{"compound": "Ra3Ge2Si2Se", "space_group": "Pnma", "method": "r²SCAN+rVV10", "atomic volume [Å3/atom]": 34}
{"compound": "ThCoNiH2", "space_group": "P63/mmc", "method": "r²SCAN", "atomic volume [Å3/atom]": 12}
{"compound": "Ni5Pt3", "space_group": "Immm", "method": "r²SCAN", "atomic volume [Å3/atom]": 12}
{"compound": "YMn11Ge11O33(BO3)", "space_group": "P1", "method": "HSE", "atomic volume [Å3/atom]": 12}
{"compound": "Na2TiO3", "space_group": "Cmc21", "method": "r²SCAN", "atomic volume [Å3/atom]": 14}
{"compound": "K7CuSi8", "space_group": "Pa-3", "method": "r²SCAN", "atomic volume [Å3/atom]": 30}
{"compound": "CsBa3Ir6O19", "space_group": "R3", "method": "r²SCAN", "atomic volume [Å3/atom]": 15}
{"compound": "Zr5TiMo12O47Se", "space_group": "P1", "method": "r²SCAN+rVV10", "atomic volume [Å3/atom]": 15}
{"compound": "Mg3(PO4)2 (magnesium phosphate)", "space_group": "Cmce", "method": "HSE", "atomic volume [Å3/atom]": 10, "experiment": "Mg3(PO4)2 (P21/c): volume 12.24 Å³/atom (296 K, diffraction)"}
{"compound": "Os5B6", "space_group": "P63/mmc", "method": "r²SCAN", "atomic volume [Å3/atom]": 10}
{"compound": "BeAl2C2", "space_group": "Ibca", "method": "HSEsol", "atomic volume [Å3/atom]": 10}
{"compound": "La5Ti2O12", "space_group": "C2/m", "method": "r²SCAN", "atomic volume [Å3/atom]": 15}
{"compound": "Mn2Sc3AlO8", "space_group": "P21/m", "method": "r²SCAN+U", "atomic volume [Å3/atom]": 11}
{"compound": "CsNbTeO6", "space_group": "Ima2", "method": "r²SCAN", "atomic volume [Å3/atom]": 15}
{"compound": "Zr3Re5Be", "space_group": "R-3", "method": "r²SCAN", "atomic volume [Å3/atom]": 17}
{"compound": "CuTcO4", "space_group": "P-1", "method": "r²SCAN", "atomic volume [Å3/atom]": 11}
{"compound": "Sc3Hf2In3", "space_group": "P63/mcm", "method": "r²SCAN", "atomic volume [Å3/atom]": 23}
{"compound": "KCu7Mn4Ge4Se16", "space_group": "P1", "method": "HSE", "atomic volume [Å3/atom]": 24}
{"compound": "Pd6Hg2Sb", "space_group": "Cmmm", "method": "r²SCAN", "atomic volume [Å3/atom]": 17}
{"compound": "Zr3O3N2", "space_group": "C2", "method": "r²SCAN", "atomic volume [Å3/atom]": 14}
{"compound": "CsTi9Nb6N18", "space_group": "P-31m", "method": "r²SCAN", "atomic volume [Å3/atom]": 12}
{"compound": "W24N47Cl", "space_group": "P1", "method": "r²SCAN", "atomic volume [Å3/atom]": 20}
{"compound": "LiTiCoGe", "space_group": "F-43m", "method": "r²SCAN", "atomic volume [Å3/atom]": 12}
{"compound": "BaGd6Sc7O13F", "space_group": "R3", "method": "r²SCAN", "atomic volume [Å3/atom]": 18}